Compound; Symmetry; System; experiment; Functional; Remark; Result
La3Pt2; R-3; -; -; DFT (r2SCAN); -; density of states within about 0.4 eV of the Fermi level 0.911 states/eV per atom
InCu7O4; C2/m; oxygen-site fluorine (F(O)) (3-fold site), site fraction 1/8; -; SevenNet-l3i5 (machine-learned potential); doubtful: it relaxed to a cell whose proportions differ from the given one's by over 8%; substitution energy -0.10 eV
L10 FeNi; P4/mmm; -; -; EAM (force field); doubtful: the cell and its end members may not have kept one structure; energy of mixing from Fe and Ni in the Fm-3m structure -132.6 meV/atom
theta-Al2Cu; I4/mcm; (100) surface, 6.0 Å film; -; DFT (r2SCAN); -; "mean distance to the nearest neighbour 2.490 Å; distance between the film's outermost nuclei 4.633 Å; shortest distance between two atoms 2.406 Å"
CdZnSe2; P3m1; (11-20) surface, film thickness 8.3 Å; bulk CdZnSe2 (alloy, F-43m): band gap = 2.1 eV (experimental value quoted from Adachi's 2009 compilation); DFT (PBEsol); -; calculated band gap 1.77 eV
CdHg5Te6; P31m; neutral mercury vacancy (V(Hg)) (site 1 of 2), 36-atom simulation cell, with respect to the elemental phases; -; DFT (PBEsol); -; formation energy 1.53 eV
Sn2PbSi5; Cm; lead-site phosphorus (P(Pb)), site fraction 1/4; -; DFT (LDA); -; density of states within about 0.4 eV of the Fermi level 0.161 states/eV per atom
WMoN; R3m; (11-20) surface, film thickness 4.3 Å; -; MACE-MPA-0 (machine-learned potential); -; surface energy 2.23 J/m²
LaRh3B2; P6/mmm; neutral boron vacancy (V(B)), 36-atom simulation cell, with respect to the elemental phases; -; DFT (r2SCAN); -; formation energy 0.71 eV
hexagonal zinc(II) selenide; -; (10-10) surface, film thickness 7.0 Å; ZnSe (F-43m): electron affinity = 4.09 eV (300 K); DFT (LDA); -; electron affinity 3.99 eV
Ga3PAs2; Imm2; (010) surface, 11.8 Å film; -; DFT (r2SCAN); -; calculated smallest direct gap 1.728 eV
NiAs-type vanadium phosphide; P63/mmc; -; -; DFT (PBEsol); doubtful; mean Fermi velocity 2.521 10⁵ m/s
Sc2Ge2Te5; P-3m1; scandium-site hafnium (Hf(Sc)), site fraction 1/8; -; DFT (PBE); doubtful: it includes the strain energy of another functional's geometry; substitution energy 1.50 eV
TiWN; P3m1; (11-20) surface, film thickness 4.5 Å; -; DFT (PBEsol); -; surface energy 2.94 J/m²
iron palladium; P63/mmc; -; -; SevenNet-0 (machine-learned potential); -; volume 14.0 Å³ per atom
MgZn3O4; Pm-3m; neutral oxygen vacancy (V(O)) (next to 2 Mg and 4 Zn), supercell of 32 atoms; Mg0.25Zn0.75O (alloy, wurtzite, P63mc): band gap = 3.8 eV (film, 300 K, optical absorption); PBE+D3; doubtful: the cell isn't fully relaxed; "calculated widest gap near the Fermi level 1.410 eV; calculated gap between filled and empty levels 1.410 eV"